Calculated properties

Zr₃Pt₄Sb₄ (space group I-42m, No. 121) / PET-OMat-S (machine-learned potential) / mean atomic volume 23.5 Å3/atom
ZrSnSe2Te2 (space group P-3m1) / rev-vdW-DF2 / mean atomic volume 27.9 Å3/atom
Au₅YS₄ (space group P-1, No. 2) / PBEsol / mean atomic volume 21.3 Å3/atom
Pd₆S (space group R-3m, No. 166) / r²SCAN / mean atomic volume 15.0 Å3/atom
Ga₇N₂P₅ (space group I-4m2, No. 119) / PET-OMat-S (machine-learned potential) / mean atomic volume 17.9 Å3/atom
Pt3S5Se (space group R3) / r2SCAN+rVV10 / mean atomic volume 19.2 Å3/atom
HfZr2Ni4Ge4 (space group Immm) / HSE06 / mean atomic volume 14.8 Å3/atom
BaIr (space group Pnma, No. 62) / MACE-MPA-0 (machine-learned potential) / mean atomic volume 31.2 Å3/atom
HfTiSnS₆ (space group R3, No. 146) / HSE06+D3 / mean atomic volume 22.0 Å3/atom
FeCo₄Zn₂Sn (space group P4/mmm, No. 123) / PBEsol / mean atomic volume 12.0 Å3/atom
V₆O (space group P-31m, No. 162) / vdW-DF-cx / mean atomic volume 12.2 Å3/atom
RuIn3 (space group P42/mnm), +1% biaxial strain in the (110) plane / r²SCAN / mean atomic volume 22.9 Å3/atom
Lu₃O (space group P6₃/mcm, No. 193), -0.8% biaxial strain in the (10-10) plane / PET-OMat-S (machine-learned potential) / mean atomic volume 21.5 Å3/atom
ZrNbW (space group Imma, No. 74) / r²SCAN / mean atomic volume 19.3 Å3/atom
beta-cristobalite SiO₂ (space group I-42d, No. 122) / LDA / mean atomic volume 13.0 Å3/atom; vs expt.: SiO2 (P3221): volume 12.54 Å³/atom (diffraction)
Pb3SSeTe (space group Imm2) / BLYP / mean atomic volume 33.2 Å3/atom